First-principles data

Compound; Space group; Case; experimental value; Method; Remark; Result
(001) aragonite-type CO3Sr surface; -; 12.7 Å film; -; HSE06; -; ionization potential 5.78 eV
hafnium tungsten oxide Hf3WO8; Cmmm, no. 65; (100)-oriented surface, 3.4 Å film; -; LDA; -; theoretical band gap 0.00 eV
lanthanum iridium nickel arsenide LaIrNiAs2; Cmme, no. 67; Co atom occupying a Ni lattice site (CoNi), 1 in 6; -; PBE; -; "density of states within about 0.4 eV of the Fermi level 0.575 states/eV per atom; spin polarisation near the Fermi level -8.27 %; net spin moment of the cell 1.055 μB; largest spin moment on one atom 0.991 μB"
(001) pyrite-type P2Si surface; Pa-3, no. 205; 5.7 Å film; bulk P2Si (Pnma): optical gap = 2.06 eV (5.5 K, A-exciton photoluminescence); optB88-vdW; -; theoretical band gap 0.00 eV
Pb2SSe; R-3m; (11-20) surface, 4.3 Å film; -; PBE; -; surface energy 0.17 J/m2
indium gallium aluminum arsenide InGaAlAs3; -; film with its surfaces parallel to the (100) planes, about 8 Å thick ({100} on the underlying tetragonal axes), with Sb for the outermost As; -; LDA; -; theoretical band gap 0.42 eV
Ge3Si3N8; Pm; Sb substituting for Ge (site 2 of 3), 1 in 6; -; PBE; -; "theoretical widest gap near the Fermi level 1.623 eV; theoretical gap between filled and empty levels 0.000 eV"
NiAl intermetallic; R-3m, no. 166; Fe atom occupying a Ni lattice site (FeNi), under +1.6% of biaxial strain in the (0001) plane ({111} on the underlying cubic axes), 1 in 16; -; SevenNet-l3i5 (machine-learned potential); -; substitution energy 0.43 eV
lead hafnium zirconium oxide Pb4HfZr3O12; I4mm, no. 107; -; -; PBE; -; electron effective mass 0.31 m_e
TaNbMo2Al12 intermetallic; Pmmm, no. 47; -; -; r2SCAN; -; "lattice constant a 3.791 Å; lattice constant b 7.660 Å; lattice constant c 8.412 Å"
MgZn4S4Se; R3m; -; -; PET-MAD-S 1.6+D3(BJ) (machine-learned potential); -; "shear modulus (Hill average) 28.10 GPa; Young's modulus (Hill average) 74.39 GPa; elastic constant C11 111.4 GPa; elastic constant C12 52.91 GPa; elastic constant C13 43.60 GPa; elastic constant C33 130.7 GPa"
indium aluminum oxide InAl3O6; R3, no. 146; Sn atom occupying an In lattice site (SnIn), 1 in 4; -; PBEsol; -; substitution energy 1.69 eV
Ni2GeSi; Pmc21; (010) surface, 11.5 Å film; -; revPBE; doubtful: it includes the strain energy of another functional's geometry; surface energy 1.89 J/m2
stishovite (O2Si); -; -; optical gap = 8.75 eV (single crystal, 290 K, optical absorption threshold); r2SCAN; -; "theoretical widest gap near the Fermi level 6.333 eV; theoretical gap between filled and empty levels 6.333 eV"
scandium aluminum chloride ScAlCl6; R-3, no. 148; -; -; MS2; -; theoretical band gap 3.54 eV
Y2Hf2ZrTi3 intermetallic; Fmm2, no. 42; -; -; PBE; -; mean distance from Ti to its 12 nearest neighbours 3.189 Å
SnGe3SSe3; Pm; neutral Sn-on-Se antisite (next to 3 Ge), 32-atom cell; -; r2SCAN+rVV10; -; "theoretical widest gap near the Fermi level 0.304 eV; theoretical gap between filled and empty levels 0.192 eV"
PtNi2; I4/mmm; (110) surface, 9.3 Å film; -; PBEsol; -; "mean distance to the nearest neighbour 2.434 Å; distance between the film's outermost nuclei 7.525 Å; shortest distance between two atoms 2.354 Å"
Al2AsInP2; P3m1, no. 156; -; -; r2SCAN; -; hole mass (harmonic mean over directions) 0.286 m_e
α-N4Si3; -; -; N4Si3 (amorphous): electron mass = 0.5 m_e (film, approximate value); LDA; -; electron effective mass 0.70 m_e
alpha-MgO4S; -; -; -; r2SCAN+D4; -; hole mass (harmonic mean over directions) 2.585 m_e
zirconium tantalum carbide Zr2TaC; P6_3/mmc, no. 194; neutral Zr-site vacancy (VZr), 32-atom cell; -; r2SCAN; -; density of states within about 0.4 eV of the Fermi level 0.681 states/eV per atom
mercury zinc sulfide HgZnS2; R3m, no. 160; (11-20)-oriented surface, 5.9 Å film; -; PBEsol; -; electron affinity 4.29 eV
CdO; Fm-3m; (001) surface, 9.4 Å film; CdO (Fm-3m): mean surface energy = 0.5 J/m² (rough surface enthalpy from heat of dissolution of powder, heat of solution calorimetry); LDA; doubtful: it includes the strain energy of another functional's geometry; surface energy 0.86 J/m2
Cu2GePbS4; I-4, no. 82; under -1.2% of biaxial strain in the (001) plane (on the ordered crystal's own axes); unstrained Cu2GePbS4 (P31): band gap = 1.55 eV (powder, diffuse reflectance); SCAN; -; "theoretical widest gap near the Fermi level 0.655 eV; theoretical gap between filled and empty levels 0.655 eV"
indium gallium nitride InGa2N3; Cmc2_1, no. 36; (100)-oriented surface, 5.0 Å film; -; PBE; -; "mean distance to the nearest neighbour 1.922 Å; distance between the film's outermost nuclei 3.606 Å; shortest distance between two atoms 1.852 Å"
lanthanum oxide La2O3; P-3m1, no. 164; -; a = 3.93, c = 6.139 Å (powder X-ray diffraction), density = 6500 kg/m³; LDA; -; "lattice constant a 3.887 Å; lattice constant c 5.955 Å; density 6.944 g/cm³; mean distance to the nearest neighbour 2.404 Å; shortest distance between two atoms 2.337 Å"
CrGeTe3; R-3, no. 148; isolated sheet, 1 layer; -; r2SCAN; -; magnetic moment 0.60 μB/atom
(010) AsNbPTa surface; Imm2, no. 44; 6.8 Å film; -; rev-vdW-DF2; -; work function 4.89 eV
CoAl5 intermetallic; P2/m, no. 10; -; -; PBEsol; -; bulk modulus 111 GPa
SnSi3C4; P-43m; Ga substituting for Sn, 1 in 4; -; PBEsol; -; "lattice constant a 4.499 Å; mean distance from the doped site to its 4 nearest neighbours 2.001 Å; change in volume per atom -1.608 %"
Al5As3P2; Cm, no. 8; Sn atom occupying an As lattice site (SnAs) (site 3 of 3), 1 in 9; -; PBE; -; "lattice constant a 6.923 Å; lattice constant b 3.998 Å; lattice constant c 16.66 Å; mean distance from the doped site to its 4 nearest neighbours 2.621 Å; change in volume per atom 1.901 %"